Zn<sub>6</sub>AuCu<sub>5</sub> [Cmmm] by r²SCAN → mean Bader charge (Cu) -0.12 e, mean Bader charge (Au) -0.82 e, mean Bader charge (Zn) 0.24 e
La<sub>5</sub>P<sub>4</sub>Te [Immm] by r²SCAN+rVV10 → colour CIELAB (L*) 63, colour CIELAB (a*) 1, colour CIELAB (b*) 1, colour CIELAB (C*) 2
Al<sub>2</sub>Zn<sub>3</sub>Sc<sub>3</sub> [Cmcm] by r²SCAN → mean Bader basin volume (Sc) 12.8 Å³, mean Bader basin volume (Zn) 25.2 Å³, mean Bader basin volume (Al) 16.3 Å³
PaPdLiTe<sub>3</sub> [P2<sub>1</sub>/m] by r²SCAN+rVV10 → elastic constant (C44) 21.8 GPa, elastic constant (C55) 16.2 GPa, elastic constant (C66) 28.4 GPa, elastic constant (C15) -9.0 GPa, elastic constant (C25) -2.6 GPa, elastic constant (C35) -8.7 GPa
PuRb<sub>2</sub>Cl<sub>5</sub> [Pnma] by r²SCAN+U → mean Bader charge (Rb) 0.87 e, mean Bader charge (Pu) 2.08 e, mean Bader charge (Cl) -0.76 e
CuBiTeO<sub>6</sub> [Pc] by r²SCAN → nearest neighbours (Te–O) 1.91 Å, nearest neighbours (Cu–O) 1.95 Å, nearest neighbours (Bi–O) 2.17 Å
Mn<sub>2</sub>VTa<sub>3</sub> [P4/mmm] by r²SCAN → shear modulus 106 GPa, Young's modulus 272 GPa, Poisson ratio 0.29, density 13.3 g/cm³, hydrostatic bulk modulus 212 GPa, universal anisotropy index 0.17
CrTa [P6<sub>3</sub>/mmc] by r²SCAN → field gradient Vzz (Cr) 1.33 ×10²¹ V/m², field gradient's asymmetry (Cr) 0.29, quadrupole coupling size (Cr) 4.83 MHz, highest NQR line (Cr) 2.45 MHz
Co2Pt [I4/mmm] by r²SCAN → plasma frequency 7.07 eV, rms Fermi velocity 5.62 ×10⁵ m/s, resistivity times mean free path 6.77 ×10⁻¹⁶ Ω m², lowest plasma frequency 6.43 eV, highest plasma frequency 7.37 eV, resistivity times mean free path along best axis 5.83 ×10⁻¹⁶ Ω m²
C<sub>15</sub>H<sub>16</sub>BrNO<sub>4</sub> [P2<sub>1</sub>] by r²SCAN+rVV10 → electron density of states mass 2.7 m_e, effective density of conduction states at 300 K 1.1e+20 per cm³, distance to the next conduction band 0.00 eV, hole mass 12 m_e, hole density of states mass 7.4 m_e, effective density of valence states at 300 K 5.1e+20 per cm³
FeGe(BO3)2 [P-1] by r²SCAN+U → elastic constant (C11) 409 GPa, elastic constant (C12) 138 GPa, elastic constant (C13) 95.6 GPa, elastic constant (C22) 391 GPa, elastic constant (C23) 95.7 GPa, elastic constant (C33) 226 GPa
CoFeO<sub>4</sub>B warwickite [Pnma] by r²SCAN+U → field gradient Vzz (Co) 9.76 ×10²¹ V/m², field gradient's asymmetry (Co) 0.24, quadrupole coupling size (Co) 99.1 MHz, highest NQR line (Co) 21.1 MHz, field gradient Vzz (Fe) 4.76 ×10²¹ V/m², field gradient's asymmetry (Fe) 0.35
CeNa<sub>5</sub>O<sub>4</sub> [C2/m] by r²SCAN+U → unscreened plasma energy of free electrons 1.55 eV, least unscreened plasma energy over polarisations 0.25 eV, lowest plasmon 1.48 eV, interband onset 3.25 eV, width of clear window above plasmon 1.77 eV, sunlight absorbed by an opaque piece 79 %
C<sub>4</sub>H<sub>3</sub>CuI<sub>2</sub>N<sub>2</sub> [P2<sub>1</sub>/c] by r²SCAN+rVV10 → gap slope with pressure -49.0 meV/GPa, computed gap slope with log volume 0.81 eV, computed least direct gap slope with log volume -0.37 eV, hydrostatic bulk modulus 16.5 GPa
CrOCl (chromium(III) oxychloride) [Pmmn] by r²SCAN+U+rVV10 → shear modulus 35.7 GPa, Young's modulus 86.6 GPa, Poisson ratio 0.21, density 3.62 g/cm³, hydrostatic bulk modulus 31.4 GPa, universal anisotropy index 5.9 [experiment: density = 3.5 g/cm³, bulk modulus = 29 GPa (orthorhombic FeOCl-type layered ambient phase, single crystal, single-crystal x-ray diffraction in diamond anvil cell)]
MgZrSe3 [P21/m] by r²SCAN+rVV10 → nearest neighbours (Mg–Se) 2.60 Å, nearest neighbours (Zr–Se) 2.60 Å
ZrS (zirconium monosulfide) [P4/nmm] by r²SCAN → colour CIELAB (L*) 82, colour CIELAB (a*) -2, colour CIELAB (b*) 6, colour CIELAB (C*) 7
Cs<sub>2</sub>SeCl<sub>6</sub> (cesium hexachloroselenate) [Fm-3m] by r²SCAN+rVV10 → electron density of states mass 1.6 m_e, effective density of conduction states at 300 K 5e+19 per cm³, distance to the next conduction band 0.80 eV, hole mass 2.7 m_e, hole density of states mass 9.2 m_e, effective density of valence states at 300 K 7.1e+20 per cm³
MoMn<sub>2</sub>NaF<sub>8</sub> [Cmmm] by r²SCAN+U → magnetisation 0.50 T
SnInAu [P4<sub>2</sub>/mmc] by r²SCAN → absorption of a small sphere in water (400 to 700 nm) 12 μm²/μm³, absorption of a small sphere in water (700 to 1350 nm) 3.0 μm²/μm³
SmCu2Si2 [I4/mmm] by r²SCAN → states at the Fermi level 0.24 per eV per atom
AlCr<sub>4</sub>Ta [F-43m] by r²SCAN → mean Bader basin volume (Ta) 15.9 Å³, mean Bader basin volume (Cr) 13.2 Å³, mean Bader basin volume (Al) 9.5 Å³
VSrNa<sub>2</sub>Cl<sub>6</sub> [R3] by r²SCAN+U+rVV10 → effective density of valence states at 300 K 1.8e+21 per cm³, distance to the next valence band of its spin 0.00 eV, distance to the valence top of the other spin 2.33 eV
InAc<sub>3</sub>O<sub>6</sub> [Cmc2<sub>1</sub>] by r²SCAN → energy of formation -3.17 eV per atom